Calculated properties

* strontium lanthanum gallate in I4mm, no. 107, neutral gallium vacancy (V_Ga), 35-atom supercell: WC calculated width of the largest electronic gap close to EF 3.056 eV, calculated HOMO-LUMO gap 0.000 eV
* ordered Mg0.5Cd0.5Te in P-4m2, no. 115, iodine on the tellurium site (I_Te), 1 in every 16 substituted: PBEsol calculated width of the largest electronic gap close to EF 1.348 eV, calculated HOMO-LUMO gap 0.000 eV
* ordered Ge1.5Si1.5N4 in Pm, no. 6, neutral germanium vacancy (V_Ge) (site 2 of 3), 28-atom supercell: HSE06 calculated width of the largest electronic gap close to EF 1.887 eV, calculated HOMO-LUMO gap 1.596 eV, total magnetic moment per cell 4 Bohr magnetons, largest atomic spin magnetic moment 0.650 Bohr magnetons
* wurtzite silicon carbide, neutral carbon vacancy (V_C), (0001)-oriented, in-plane biaxial strain of +1.5%, supercell size 36 atoms: revPBE+D3 calculated width of the largest electronic gap close to EF 1.519 eV, calculated HOMO-LUMO gap 0.000 eV; vs measured: undoped SiC (2H, P63mc): band gap 3.3 eV
* ordered W0.5Mo0.5S2 in P-6m2, no. 187, vanadium on the molybdenum site, 1 in every 4 substituted: LDA calculated width of the largest electronic gap close to EF 0.750 eV, calculated HOMO-LUMO gap 0.000 eV; vs measured: undoped W0.5Mo0.5S2 (alloy, P63/mmc): band gap 1.4 eV (photoluminescence at ambient conditions)
* KNaSb2O6 in R3, no. 146, neutral antimony vacancy (V_Sb) (site 1 of 2), 30-atom supercell: HSE06@PBE (remark: doubtful) calculated width of the largest electronic gap close to EF 1.699 eV
* Ba2SrTi3O9 in Pm, no. 6, iron on the titanium site (Fe_Ti) (site 1 of 2), 1 in every 6 substituted: PBE (remark: doubtful) calculated width of the largest electronic gap close to EF 0.751 eV
* InGaAl2O6 in P1, neutral F interstitial, 30-atom cell: r2SCAN calculated width of the largest electronic gap close to EF 1.766 eV, calculated HOMO-LUMO gap 0.729 eV
* Y2CdP2Br2 in R3m: PBEsol calculated width of the largest electronic gap close to EF 0.324 eV, calculated HOMO-LUMO gap 0.324 eV
* CsCd4As3 in P4/mmm, no. 123: PBE0@PBE calculated width of the largest electronic gap close to EF 1.273 eV, calculated HOMO-LUMO gap 1.273 eV
* CdHgZnS3 in Cm, no. 8: r2SCAN calculated width of the largest electronic gap close to EF 1.097 eV, calculated HOMO-LUMO gap 1.097 eV
* ordered Sn0.125Si0.875 in Cmm2, no. 35, neutral copper in an interstitial position (Cu_i), 24-atom supercell: HSEsol calculated width of the largest electronic gap close to EF 0.295 eV, calculated HOMO-LUMO gap 0.000 eV